Calculated properties

| Formula | Space group | Functional | Remark | Result | expt. |
|---|---|---|---|---|---|
| K2EuGeSe5 | P21/c | HSE06+D3 | - | calculated band gap Eg 1.9 eV | band gap = 1.84 eV (monoclinic) |
| MnNb2O6 | Pbcn | PBE+U | of the electrons alone, at long wavelengths | real part of the refractive index 2.32; optical birefringence 0.143 | - |
| HoNiSb | F-43m | optB88-vdW | - | V/N 21 Å³/atom | volume = 20.46 Å³/atom (diffraction) |
| Cu2ZnSiS4 | Pmn21 | revPBE+D3 | - | formation enthalpy -0.5 eV/atom | - |